Simulation summary

According to r2SCAN+D4, a freestanding sheet of InSb3Se2Te4 (Pm, No. 6) (1-layer-thick film) (remark: doubtful) has an ionization potential of 4.89 eV.
At the PBE+D4 level, a (001)-oriented surface of KNaTe (Pnma, No. 62) (18.7 Å thick film) shows an ionization potential of 3.59 eV.
At the PBE0@PBE level, a (010)-oriented surface of HfZrO4 (Pc, No. 7) (15.7 Å thick film) shows an ionization potential of 8.90 eV.
According to DFT-LDA, a (001)-oriented surface of SC16 AlAs (7.0 Å thick film) has an ionization potential of 5.78 eV. Experimentally, AlAs (F-43m) has an ionisation energy of 6 eV.
At the r2SCAN+D3(BJ) level, a freestanding sheet of SnZnSe2 (R3m, No. 160) (2-layer-thick film) (remark: doubtful) shows an ionization potential of 6.45 eV.
At the PBE+D3(BJ) level, a sheet of ε-InSe (P-6m2) (1 layer) shows an ionization potential of 5.99 eV.
According to PBE+D3(BJ), a sheet of WSTe (P63mc) (2 layers) (remark: doubtful) has an ionization potential of 3.13 eV.
At the DFT-LDA level, a (10-10)-oriented surface of B4 ZnO (11.4 Å thick film) shows an ionization potential of 6.23 eV. Experimentally, the (10-10) surface of ZnO (P63mc) has an ionisation energy of 7.82 eV ((10-10) face).
At the DFT (PBE) level, a thin (100)-oriented layer of MgF2 (thickness t ≈ 9 Å) shows an ionization potential of 9.51 eV.
According to r2SCAN+rVV10, a (0001)-oriented surface of ilmenite-type LiNbO3 (R-3, No. 148) (4.7 Å thick film) has an ionization potential of 6.91 eV.
At the DFT (PBE) level, a thin (110)-oriented layer of MgZnO2 (approx. thickness: 8 Å, orientation: {100} (parent cubic basis), substitution: Sn for outermost Zn) shows an ionization potential of 4.48 eV.
At the DFT (PBEsol) level, a (11-20)-oriented surface of InAlPAs (R3m, No. 160) (6.2 Å thick film) shows an ionization potential of 5.30 eV.
At the HSE06 hybrid DFT level, a freestanding sheet of MoW3S8 shows an ionization potential of 6.13 eV.
According to rev-vdW-DF2, a freestanding sheet of Bi3SbTe6 (Pm, No. 6) (2-layer-thick film) (remark: doubtful) has an ionization potential of 5.13 eV.
At the DFT (PBEsol) level, neutral antisite Ge on the As sublattice in a sheet of GeAsSe (calculated in a cell of 24 atoms) shows an ionization potential of 5.28 eV.
According to r2SCAN meta-GGA, a thin (110)-oriented layer of ZrSnS4 (t_film ≈ 8 Å, surface ∥ parent {100}_cubic) has an ionization potential of 6.41 eV.